DFT results

GeS3Sn [P21/c, monoclinic] | r2SCANh | theoretical direct gap Eg^dir 2.55 eV; vs measured: band gap = 2.23 eV
zinc-blende HgSe [F-43m] | rev-vdW-DF2 | shear modulus (isotropic average) 12.0 GPa | polycrystalline Young's modulus E 33.0 GPa | isotropic transverse contraction ratio 0.380 | C11 54.0 GPa | C12 42.0 GPa | C13 42.0 GPa; vs measured: shear modulus = 14.8 GPa (isotropic average of measured elastic constants), Poisson's ratio = 0.361 (isotropic average of measured elastic constants), C11 = 59.5 GPa (single crystal, 298 K), C12 = 44 GPa (300 K)